Calculations on K<sub>4</sub>Nb<sub>2</sub>S<sub>11</sub> (Pca2<sub>1</sub>, No. 29) with HSE06 yield an a of 13.416 Å, a lattice constant b of 7.534 Å and a lattice parameter c of 18.313 Å. When it is measured, a = 13.107, b = 7.471, c = 17.966 Å (293 K, diffraction, on the paper's own axes).